As measured, Li3Zn2Sn4 (P63/mmc) has a volume of 21.82 Å³/atom (293 K, diffraction). r2SCAN, at 300 K with vibrations predicts that Li₃Zn₂Sn₄ (space group P6₃/mmc, No. 194) has a vibrationally corrected r²SCAN volume at 300 K of 22.06 Å³ per atom.

r2SCAN, at 300 K with vibrations gives CaGa₂N₂ (space group R3̄m, No. 166) a vibrationally corrected r²SCAN volume at 300 K of 13.37 Å³ per atom.

r2SCAN, at 300 K with vibrations predicts that BeW₆O₁₂ (space group R3, No. 146) has a vibrationally corrected r²SCAN volume at 300 K of 12.28 Å³ per atom.

r2SCAN, at 300 K with vibrations gives aragonite-type praseodymium borate a vibrationally corrected r²SCAN volume at 300 K of 12.21 Å³ per atom.

r2SCAN, at 300 K with vibrations gives La₃Au₃As₄ (space group I4̄3d, No. 220) a vibrationally corrected r²SCAN volume at 300 K of 24.11 Å³ per atom.

r2SCAN, at 300 K with vibrations predicts that Na5Pr4Ge4O16F (space group I-4) has a vibrationally corrected r²SCAN volume at 300 K of 14.23 Å³ per atom.

As measured, TaBO4 (I41/amd) has a volume of 8.82 Å³/atom (diffraction). r2SCAN, at 300 K with vibrations gives zircon-type tantalum borate a vibrationally corrected r²SCAN volume at 300 K of 8.92 Å³ per atom.

r2SCAN, at 300 K with vibrations predicts that Mn2GaCr3Se8 (space group R-3m) has a vibrationally corrected r²SCAN volume at 300 K of 21.97 Å³ per atom.